orthorhombic gallium mononitride (space group Fmm2, No. 42) by LDA => cell volume per atom 12.5 Å³ per atom [observed: GaN (P63mc): volume 11.52 Å³/atom (diffraction)]
cubic titanium disulphide (space group Fd-3m, No. 227) by PET-MAD-S 1.6 (machine-learned potential) => polycrystalline longitudinal sound velocity 5.519 km/s, transverse elastic wave velocity in the polycrystal 3.241 km/s, θD^el 396.7 K [observed: TiS2 (P-3m1): Debye temperature 234 K (calorimetric, from T^3 term below 7 K, low-temperature heat capacity)]
Sb2GaP2As (space group P3m1) by PET-MAD-S 1.6 (machine-learned potential) (remark: without LO-TO splitting) => ω_max(Γ) 355 cm^-1
tetragonal Zr2YKO6 (space group P4/mmm, No. 123) by PBE => formation energy -3.24 eV atom⁻¹
monoclinic Ni2TaHf2Si3 (space group Cm, No. 8), -2.4% equibiaxial strain in (001) by TPSS => calculated VBM–CBM gap 0.00 eV
tetragonal Pb2ScSbO6 (space group P4/mmm, No. 123), -3% strain along [110], no Poisson relaxation by optB88-vdW => average electron effective mass 0.29 mₑ
MoTiN2 (space group P4/mmm) by r²SCAN => bulk elastic modulus 323 GPa
hexagonal MoSSe (space group P6_3mc, No. 186), +0.75% equibiaxial strain in (0001) by PBE+D3(BJ) => cell volume per atom 18.6 Å³ per atom
rhombohedral NbTaK2O6 (space group R3m, No. 160), +4.5% equibiaxial strain in (0001) by PET-OMAD-S (machine-learned potential) => cell volume per atom 13.6 Å³ per atom
B2 FeCo, -3% (001) biaxial strain, out-of-plane dimension fixed by MACE-MPA-0 (machine-learned potential) => energy difference ΔE with respect to the unstrained lattice 31.98 meV/atom, mean in-plane normal stress in the tension-positive convention -15.29 GPa
trigonal Nb2MoCN2 (space group P3m1, No. 156) by PBEsol => bulk elastic modulus 316 GPa
epsilon-HFeO2 by HSE03 => magnetic moment 1.25 μB/atom